In experiments on LiSrSb (Pnma), the volume is 27.29 Å³/atom (diffraction). We ran r2SCAN+rVV10 on LiSrSb in P-6m2 (no spin) and found that its volume is 28.4 Å^3/atom.
We ran r²SCAN on K2CuIO6 in R3 and found that its volume is 14.5 Å^3/atom.
When Nb4Ti in I4/m is calculated with PBEsol, the volume is 17.3 Å^3/atom.
We ran PBE on LiCu3TiSe4 in P-43m and found that its volume is 21.2 Å^3/atom.
We ran r2SCAN+rVV10 on ReAg2ICl5 in Imma and found that its volume is 27.1 Å^3/atom.
When β-sodium bisulphate is calculated with r2SCAN+rVV10, the volume is 11.8 Å^3/atom.
We ran r²SCAN on Be7O6F2 in Cm and found that its volume is 7.6 Å^3/atom.
As measured, ScSmSi (I4/mmm) has a volume of 23.48 Å³/atom (diffraction). When ScSmSi in P4/nmm is calculated with PBE, the volume is 23.7 Å^3/atom.
We ran HSE06+D3 on MgCaP2Se6 in R3 and found that its volume is 23.9 Å^3/atom.
In experiments on Fe6TiGe6 (P6/mmm), the volume is 13.37 Å³/atom (diffraction). When Fe6TiGe6 in P6/mmm is calculated with r²SCAN, the volume is 13.6 Å^3/atom.
When Ir3K2Te6 in R-3 is calculated with r2SCAN+rVV10, the volume is 29.7 Å^3/atom.
When Y2ScB5 in Cmcm is calculated with PBE, the volume is 12.4 Å^3/atom.
When ZrTi4N5 in I4/m is calculated with r²SCAN, the volume is 10.1 Å^3/atom.
When HfTc2Sb in Fm-3m is calculated with r2SCAN+rVV10, the volume is 16.6 Å^3/atom.
We ran HSEsol on Au5CsS4 in P2/m and found that its volume is 26.6 Å^3/atom.
When SnNaP in P63mc is calculated with optB86b-vdW, the volume is 26.1 Å^3/atom.